Calculated properties

Compound & Space group & Method & Result & measured \\
\hline
Sr3H5F & No. 63 & r²SCAN & calculated smallest valence-to-conduction band separation at the same k-point 1.96 eV & - \\
Li4MnRhO6 & No. 5 & HSE06 & calculated smallest valence-to-conduction band separation at the same k-point 1.70 eV & - \\
C6H11N7O4 & No. 2 & HSE06 & calculated smallest valence-to-conduction band separation at the same k-point 3.83 eV; calculated band-gap energy (incl. SOC) 3.71 eV & - \\
CsAgSe4 & No. 19 & HSE06 & calculated smallest valence-to-conduction band separation at the same k-point 2.11 eV; calculated band-gap energy (incl. SOC) 2.05 eV & band gap = 1.63 eV (optical diffuse reflectance) \\
RbLiY2Se4 & Cmcm & r2SCAN+rVV10 & calculated smallest valence-to-conduction band separation at the same k-point 2.02 eV & - \\
NaTl3Pu2Se6 & No. 12 & r2SCAN+rVV10 & calculated smallest valence-to-conduction band separation at the same k-point 0.35 eV; calculated band-gap energy (incl. SOC) 0.34 eV & - \\
CsUBS4 & P21/m & r²SCAN & calculated smallest valence-to-conduction band separation at the same k-point 0.68 eV; calculated band-gap energy (incl. SOC) 0.56 eV & - \\
MgCdMnTe3 & No. 156 & HSE06 & calculated smallest valence-to-conduction band separation at the same k-point 2.48 eV; calculated band-gap energy (incl. SOC) 2.30 eV & - \\